## hexagonal Mo<sub>3</sub>SnS<sub>8</sub> (space group No. 187)
rev-vdW-DF2 results
energy of formation: -0.75 eV per atom

## tetragonal HfV<sub>3</sub> (space group No. 123)
PET-OMat-S (machine-learned potential) results
energy of formation: 0.08 eV per atom

## Zr2Te3Se, sheet
GGA-PBE results
energy of formation: -1.00 eV per atom

## orthorhombic Tl<sub>2</sub>ClI (space group No. 38)
rev-vdW-DF2 results
energy of formation: -0.95 eV per atom

## tetragonal ScAl<sub>2</sub>F<sub>9</sub> (space group No. 123)
LAK results
remark: doubtful: it includes the strain energy of another functional's geometry
energy of formation: -3.99 eV per atom

## hexagonal CoPd<sub>3</sub> (space group No. 194)
PET-OMat-S (machine-learned potential) results
energy of formation: 0.04 eV per atom

## trigonal In<sub>5</sub>BN<sub>4</sub>P<sub>2</sub> (space group No. 156)
GGA-PBEsol results
energy of formation: 0.01 eV per atom

## rhombohedral InAlPAs (space group No. 160)
SCAN results
energy of formation: -0.48 eV per atom

## MgCdCl4, freestanding sheet
PET-OMat-S (machine-learned potential) results
energy of formation: -1.65 eV per atom

## triclinic ScNb<sub>2</sub>VB<sub>4</sub> (space group No. 1), P1 configuration, 59% heteroatomic pairs
SevenNet-0 (machine-learned potential) results
energy of formation: -0.73 eV per atom

## rhombohedral Tl<sub>3</sub>AsSe<sub>3</sub> (thallium arsenic selenide) (space group No. 160)
GGA-PBEsol results
energy of formation: -0.26 eV per atom

## tetragonal PbWO<sub>5</sub> (space group No. 107)
GGA-PBEsol results
energy of formation: -1.38 eV per atom

## orthorhombic HfZrO<sub>4</sub> (HZO) (space group No. 65)
GGA-PBE results
energy of formation: -3.43 eV per atom

## orthorhombic Ga<sub>2</sub>Al<sub>2</sub>SbPAs<sub>2</sub> (space group No. 40)
TPSS results
remark: doubtful: it includes the strain energy of another functional's geometry
energy of formation: -0.34 eV per atom

## delta-AuSn (space group P63/mmc)
MACE-MPA-0 (machine-learned potential) results
energy of formation: -0.18 eV per atom
lab value: formation enthalpy = -30.1 kJ/mol, or -0.156 eV/atom (NiAs type, 298 K)

## MnP-type nickel monosilicide (space group No. 62)
GGA-PBEsol results
energy of formation: -0.59 eV per atom
lab value: formation enthalpy = -20.5 kcal/mol, or -0.444 eV/atom (298 K)

## LiICl2 (space group R-3m)
DFT-LDA results
energy of formation: -0.98 eV per atom

## cubic ZrRh (space group No. 221)
SevenNet-0 (machine-learned potential) results
energy of formation: -0.74 eV per atom

## monoclinic In<sub>3</sub>BN<sub>4</sub> (space group No. 6)
PET-OMat-S (machine-learned potential) results
energy of formation: 0.06 eV per atom

## hexagonal NiPt (space group No. 187)
GGA-PBE results
remark: doubtful: it includes the strain energy of another functional's geometry
energy of formation: 0.03 eV per atom
lab value: NiPt (P4/mmm): formation enthalpy = -19 kJ/mol (298 K, calorimetry)

## CdBe3Se2Te2 (space group Pm)
PET-OMAD-S (machine-learned potential) results
energy of formation: -0.49 eV per atom

## alpha-sodium hydroxide (space group No. 63), unrelaxed symmetry: Cmcm
GGA-PBE results
energy of formation: -1.31 eV per atom
lab value: formation enthalpy = -426.6 kJ/mol (α, 298 K)

## cubic Cs<sub>3</sub>Bi (caesium bismuthide) (space group No. 225)
r2SCAN+D4 results
remark: doubtful: it includes the strain energy of another functional's geometry
energy of formation: -0.48 eV per atom

## PdAgCu2 (space group P4/mmm)
GGA-PBE results
energy of formation: -0.04 eV per atom

## monoclinic Sc<sub>2</sub>GaAl<sub>2</sub>Sb<sub>5</sub> (space group No. 8), Cm configuration, 50% heteroatomic pairs
GGA-PBEsol results
energy of formation: -0.19 eV per atom

## monoclinic CSi<sub>11</sub> (space group No. 5)
PET-OMat-S (machine-learned potential) results
energy of formation: 0.08 eV per atom

## monoclinic InCu<sub>7</sub>O<sub>4</sub> (space group No. 12)
MACE-MPA-0+D3(BJ) (machine-learned potential) results
energy of formation: -0.43 eV per atom

## trigonal GeBiSb<sub>3</sub>Te<sub>7</sub> (space group No. 156)
r2SCAN+rVV10 results
remark: doubtful: it includes the strain energy of another functional's geometry
energy of formation: -0.13 eV per atom

## orthorhombic PbPdO<sub>2</sub> (lead palladium oxide) (space group No. 74)
DFT-LDA results
energy of formation: -1.09 eV per atom

## Li3Ag3PAs (space group P3m1)
MACE-MPA-0 (machine-learned potential) results
energy of formation: -0.31 eV per atom

## tetragonal WNbAl<sub>6</sub> (space group No. 123)
PET-OMat-S (machine-learned potential) results
energy of formation: -0.28 eV per atom

## tetragonal TaI<sub>4</sub> (tantalum tetraiodide) (space group No. 124)
GGA-PBE results
remark: doubtful: it includes the strain energy of another functional's geometry
energy of formation: -0.48 eV per atom